Within PET-MAD-S 1.6 (machine-learned potential), ordered Mg₀.₈Zn₀.₂O (R3̄m) (remark: without LO-TO splitting) is found to have a highest phonon wavenumber at q = 0 (without LO–TO splitting) of 703 cm⁻¹.
When MgTiO3 (R-3) is measured, the highest zone-centre phonon is 714 cm⁻¹ (powder, 293 K, Raman spectroscopy). lithium niobate-type magnesium titanate was studied in r2SCAN (remark: without LO-TO splitting), where its highest phonon wavenumber at q = 0 (without LO–TO splitting) equals 797 cm⁻¹.
Lu4InGaN6 (P2/m) was studied in r2SCAN (remark: without LO-TO splitting), where its highest phonon wavenumber at q = 0 (without LO–TO splitting) equals 620 cm⁻¹.
Fr₄CuBr₃ (Cmmm) was studied in PET-MAD-S 1.6 (machine-learned potential) (remark: without LO-TO splitting), where its highest phonon wavenumber at q = 0 (without LO–TO splitting) equals 82 cm⁻¹.
Sc₂PN (P4/mmm) (at a pressure of 1.5 GPa) was studied in PET-OMat-S (machine-learned potential) (remark: without LO-TO splitting), where its highest phonon wavenumber at q = 0 (without LO–TO splitting) equals 425 cm⁻¹.
Within PBEsol, LiIrSe2 (R-3m) (remark: without LO-TO splitting) is found to have a highest phonon wavenumber at q = 0 (without LO–TO splitting) of 213 cm⁻¹.
Within r2SCAN, Zr3MnO (Pm-3m) (-2% uniaxial strain along [110]) (remark: without LO-TO splitting) is found to have a highest phonon wavenumber at q = 0 (without LO–TO splitting) of 535 cm⁻¹.
Within PET-OMAD-S+D3(BJ) (machine-learned potential), HfZr₂S₂Se₄ (P3m1) (-1.5% equibiaxial strain in (0001)) (remark: without LO-TO splitting) is found to have a highest phonon wavenumber at q = 0 (without LO–TO splitting) of 339 cm⁻¹.
Within HSE12, CsKBr2 (R-3m) (at 2 GPa) (remark: without LO-TO splitting) is found to have a highest phonon wavenumber at q = 0 (without LO–TO splitting) of 136 cm⁻¹.
Within HSE06, ordered CuS₀.₅Te₀.₅ (P4̄m2) (remark: without LO-TO splitting) is found to have a highest phonon wavenumber at q = 0 (without LO–TO splitting) of 331 cm⁻¹.
Within PBEsol, Ba2Zn2OSe2F2 (I4/mmm) (remark: without LO-TO splitting) is found to have a highest phonon wavenumber at q = 0 (without LO–TO splitting) of 342 cm⁻¹.
Within r2SCAN, cubic antiperovskite Ca₃SnO (ε_[111] = -4.5%, uniaxial) (remark: without LO-TO splitting) is found to have a highest phonon wavenumber at q = 0 (without LO–TO splitting) of 323 cm⁻¹.
Within rVV10, MgFePt₂ (P4/mmm) (remark: without LO-TO splitting) is found to have a highest phonon wavenumber at q = 0 (without LO–TO splitting) of 291 cm⁻¹.
Cd₄S₂SeTe (I4̄2m) was studied in r2SCAN (remark: without LO-TO splitting), where its highest phonon wavenumber at q = 0 (without LO–TO splitting) equals 264 cm⁻¹.
Ba₃Li₂Zn (P4/mmm) was studied in PET-OMAD-S (machine-learned potential) (remark: without LO-TO splitting), where its highest phonon wavenumber at q = 0 (without LO–TO splitting) equals 254 cm⁻¹.
Within PBEsol, ZrV₄W (F4̄3m) (remark: without LO-TO splitting) is found to have a highest phonon wavenumber at q = 0 (without LO–TO splitting) of 353 cm⁻¹.